crystal & space group & case & functional & remark & result & experiment \\
\hline
HfPtS4 & C2/m, #12 & - & HSE06+D3(BJ) & - & calculated E_g^dir 1.823 eV & - \\
Lu4AsTe3 & Cmmm & - & PET-OMAD-S (machine-learned potential) & - & volume 26.1 Å^3/atom & - \\
Ti3Sb & Pm-3n & -2.4% biaxial strain in the (001) plane & DFT-PBEsol & - & volume 16.5 Å^3/atom & unstrained Ti3Sb (Pm-3n): volume 17.76 Å³/atom (diffraction) \\
Ga4SnSb2Te & Fmm2, #42 & - & DFT-HSE06 & - & calculated band gap E_g 0.36 eV & - \\
Ti2Co3Ni2Al3 & P4mm, #99 & - & DFT-PBEsol & - & spin polarization near the Fermi level 2.80 % & - \\
MoTiSn2Se8 & C2/m & - & DFT-r2SCAN & - & calculated density 5.506 g/cm^3; ⟨d_NN⟩ 2.587 Å; length of lattice vector a 13.00 Å; b-axis lattice constant 7.886 Å; unit-cell parameter c 7.067 Å; angle between the a and c axes of the conventional cell 122.5 deg & - \\
BaCu2P2 & P4/nmm, #129 & under biaxial strain of +1.5% in the (001) plane & MACE-MPA-0 (machine-learned potential) & - & energy difference ΔE with respect to the unstrained lattice 3.128 meV atom⁻¹; mean in-plane stress σ_∥ (positive = tensile) 1.782 GPa & - \\
Ag3HfBr7 & Cm, #8 & - & DFT-PBEsol & - & d_avg (Br site to first-shell neighbours) 2.573 Å & - \\
Co2FeSi & Fm-3m & - & optPBE-vdW & doubtful: the average over energy may be far from the value at the Fermi level itself, and can even change the other way & average DOS within approximately ±0.2 eV of the Fermi level 1.216 states/eV per atom & - \\
Ca4NiSe6 & R-3c, #167 & - & DFT-r2SCAN & doubtful: the gap is so narrow that the bands may be inverted & m_e* 0.23 m₀ & - \\
Sc2TiAs3 & P-3m1, #164 & - & TM & - & calculated band gap E_g 0.00 eV & - \\
Nb2Pt2GeSi & Pmc21, #26 & fixed Nb2Ni2GeSi cell & DFT-r2SCAN & - & ⟨d_NN⟩ 2.391 Å; average distance from the Pt site to its 4 nearest neighbors 2.376 Å & - \\
Ag4Ni5 & I4/mmm, #139 & - & DFT-r2SCAN & - & calculated density 9.855 g/cm^3; ⟨d_NN⟩ 2.559 Å; length of lattice vector a 2.868 Å; unit-cell parameter c 29.70 Å; d_avg (Ni site to first-shell neighbours) 2.601 Å & - \\
CoAgInBi & Pmn21, #31 & - & PBEsol+DMFT & - & largest persistent d-electron local moment in the paramagnet 0.360 Bohr magnetons; largest equal-time local magnetic moment of any d shell 1.411 Bohr magnetons; quasiparticle mass enhancement 1/Z 1.540 & - \\
LaIrSi & P213, #198 & - & PET-OMat-S (machine-learned potential) & - & volume 22.2 Å^3/atom & volume 21.47 Å³/atom (diffraction) \\
Cu4N & Pm-3m, #221 & fixed Co4N cell & DFT-r2SCAN & - & longitudinal acoustic velocity (polycrystalline average) 6.360 km/s; transverse wave speed c_T in a polycrystalline solid 3.026 km/s; Debye temperature derived from elastic moduli 467.4 K & - \\
cadmium metaborate & I4/m, #87 & uniaxial ε_[001] = -3.6%, ε_⊥ = 0 & GW (G0W0@r2SCAN) & - & calculated E_g^dir 5.810 eV & - \\
Y4Pt4GaSn & P4/m, #83 & - & DFT-PBEsol & - & volume 20.9 Å^3/atom & - \\
Nb3TiSi2Sn2 & P-6m2, #187 & - & MACE-MPA-0 (machine-learned potential) & - & volume 18.9 Å^3/atom & - \\
Ni3Zn3Ga2 & Pmmm, #47 & - & DFT-PBEsol & - & average DOS within approximately ±0.2 eV of the Fermi level 0.454 states/eV per atom & - \\
Al3BNP3 & Cm, #8 & - & mBEEF & - & direction-averaged hole mass m_h (harmonic mean) 0.378 m₀; median energy of optical excitations 5.545 eV & - \\
Ru2AlB2 & Cmmm, #65 & - & DFT-PBEsol & - & average DOS within approximately ±0.2 eV of the Fermi level 0.334 states/eV per atom & - \\
AlB2-type chromium diboride & - & - & DFT-r2SCAN & - & incompressibility 249 GPa & bulk modulus 240.2 GPa (single crystal, 300 K, rectangular parallelepiped resonance) \\
C16H6S6 & C2/c, #15 & at 1.5 gigapascals & r2SCAN+D3(BJ) & - & length of lattice vector a 33.10 Å; b-axis lattice constant 3.704 Å; unit-cell parameter c 10.77 Å; calculated density 2.003 g/cm^3; ⟨d_NN⟩ 1.330 Å; shortest H–neighbor distance in the first coordination shell 1.077 Å & C16H6S6 (C2/c): a = 33.689, b = 3.883, c = 11.105 Å (160 K, X-ray diffraction, on the paper's own axes) \\